At the B1WC level, Ca3S4Sb2Te2 (R-3m) (biaxially strained by +1.5% in the (0001) plane) shows a theoretical minimum vertical band gap of 1.512 eV.

Experiment gives BN (hexagonal layered, P63/mmc) a smallest direct gap of 6.36 eV (film, 300 K, photocurrent excitation spectroscopy). According to r2SCAN+rVV10, h-BN (P63/mmc) has a theoretical minimum vertical band gap of 5.179 eV.